Computed values

Q: What does r²SCAN give for BZrN2Cl (I-4m2)?
A: The formation energy is -1.36 eV per atom.

Task: estimate the PBE result for MnCoGa₂ (#139).
Answer: density of states within about 0.4 eV of the Fermi level 0.678 states/eV per atom and largest spin moment on one atom 2.643 μB

Measurements on unstrained TaNO (C2/m) find a volume of 13.51 Å³/atom (diffraction).
Q: What does PET-OMAD-S+D3(BJ) (machine-learned potential) give for γ-TaNO (uniaxial strain ε = +0.75% along [010])?
A: The volume is 13.3 Å³ per atom.

Q: What does MACE-MPA-0 (machine-learned potential) give for ordered W₀.₅Mo₀.₅Zn₆ (#166) (-4.5% biaxial strain parallel to (0001))?
A: The volume is 15.3 Å³ per atom.

Q: What does PBEsol give for HfZrN2F2 (P-4m2) (+3% uniaxial strain along [110])?
A: The lowest optical phonon at the zone centre (negative if imaginary) is 87.78 cm⁻¹ and the mean electronic relative permittivity is 6.490.

Q: What does PBE+D3(BJ) give for NbWS₄ (#8)?
A: The volume is 17.8 Å³ per atom.

Q: What does GLLB-SC give for Ga₂AlN₃ (#156) (+4.5% [1-100]/[0001] shear strain)?
A: The hole mass (harmonic mean over directions) is 0.535 m_e.

Q: What does PET-OMat-S (machine-learned potential) give for Fe5CoB6 (Amm2) (remark: without LO-TO splitting)?
A: The highest zone-center phonon frequency is 762 cm⁻¹.

Task: estimate the HSE06@PBE result for Sn₃PtSe₈ (#12) (under biaxial strain of +1% in the (001) plane, other dimensions fixed).
Answer: calculated smallest direct gap 1.347 eV

Q: What does PET-MAD-S 1.6+D3(BJ) (machine-learned potential) give for Al₂B₄N₅Sb (#38)?
A: The lowest optical phonon at the zone centre (negative if imaginary) is -217.5 cm⁻¹.

Task: estimate the PBEsol result for KCaBi (#129) (remark: without LO-TO splitting).
Answer: highest zone-center phonon frequency 190 cm⁻¹

Task: estimate the WC result for a 2D sheet of ordered W₀.₅Mo₀.₅O₃ (remark: doubtful).
Answer: ionization potential 8.75 eV

Q: What does WC give for InAlPAs (#25)?
A: The volume is 24.3 Å³ per atom.

Task: estimate the WC result for Ga₃AlPAs₃ (#8).
Answer: formation energy -0.38 eV per atom

Task: estimate the GFN1-xTB (tight binding) result for InAl₄P₂As₃ (#160).
Answer: volume 22.4 Å³ per atom

Experiment gives ScN (Fm-3m) a smallest direct gap of 2.1 eV (rock-salt).
Q: What does r²SCAN give for B1 ScN?
A: The calculated smallest direct gap is 1.254 eV.

Measurements on NbC (Fm-3m) find a C44 of 150 GPa (rock salt, single crystal), a Poisson's ratio of 0.22 (298 K) and a Debye temperature of 637 K (NaCl type, 298 K, diffraction, X-ray Debye-Waller factors).
Task: estimate the optB88-vdW result for rock-salt NbC (Fm-3m).
Answer: elastic constant C44 162.6 GPa, Poisson's ratio (Hill average) 0.227, longitudinal speed of sound in a polycrystal 8.564 km/s, transverse speed of sound in a polycrystal 5.090 km/s and elastic Debye temperature 744.4 K

Task: estimate the PBE result for LaBiAl₂O₆ (#155) (+1.5% biaxial strain parallel to (0001)).
Answer: hole mass (harmonic mean over directions) 1.736 m_e, energy relative to the unstrained cell 5.894 meV/atom and mean in-plane stress, positive in tension 5.867 GPa

Task: estimate the EAM (force field) result for CoNi (#166).
Answer: energy relative to the P4/nmm structure 0.48 meV/atom

Task: estimate the LDA result for cubic RbMnF₃ (+3% strain along the [110] axis, no transverse cell relaxation).
Answer: net magnetic moment 0.00 μB per atom

Task: estimate the r²SCAN result for TaVMoSi₆ (#3) (under biaxial strain of +2.4% in the (001) plane, other dimensions fixed).
Answer: density of states within about 0.2 eV of the Fermi level 0.411 states/eV per atom

Q: What does PBEsol give for Ti₆IrCu (#200)?
A: The density of states within about 0.2 eV of the Fermi level is 1.351 states/eV per atom.

Q: What does r²SCAN give for HfGe₃O₈ (#65)?
A: The calculated smallest direct gap is 2.637 eV.

Q: What does GW (G0W0 from PBE) give for ordered Si₀.₅Ge₀.₂₅Sn₀.₂₅ (#115)?
A: The calculated band gap is 0.59 eV.

As measured, unstrained CrCl2 (Pnnm) has a volume of 22.88 Å³/atom (diffraction).
Task: estimate the SevenNet-0 (machine-learned potential) result for CrCl₂ (#34) (-0.8% biaxial strain parallel to (001)).
Answer: volume 24.5 Å³ per atom

Q: What does PBEsol give for Fe₂Co₃Pt₃ (#99)?
A: The calculated band gap is 0.00 eV.

Experiment gives unstrained AgBr (Fm-3m) a highest zone-centre phonon of 85 cm⁻¹ (25 K, far-infrared reflection).
Q: What does PET-MAD-S 1.6 (machine-learned potential) give for AgBr (#225) (same cell size and shape as AgCl) (remark: without LO-TO splitting)?
A: The highest zone-center phonon frequency is 121 cm⁻¹.

Q: What does PBE give for Cd₂HgS₂Se (#156) (remark: without LO-TO splitting)?
A: The highest zone-center phonon frequency is 270 cm⁻¹.

Task: estimate the RPBE result for a 2D sheet of ZrSnSe₄ (+1% in-plane biaxial strain).
Answer: density of states within about 0.2 eV of the Fermi level 0.189 states/eV per atom

When unstrained WS2 (2H, P63/mmc) is measured, the band gap is 1.35 eV.
Task: estimate the GW (G0W0 from LDA) result for WS₂ (#194) (under biaxial strain of +1.6% in the (0001) plane, other dimensions fixed).
Answer: calculated band gap 1.36 eV

Q: What does r²SCAN give for In2PAs (P-4m2) (+2% biaxial strain in the (110) plane, other dimensions held) (remark: doubtful: so small a gap may close between the k-points)?
A: The calculated band gap is 0.04 eV.

Task: estimate the GLLB-SC result for ZrPCl (#156) (-0.8% biaxial strain parallel to (0001)).
Answer: calculated smallest direct gap 3.070 eV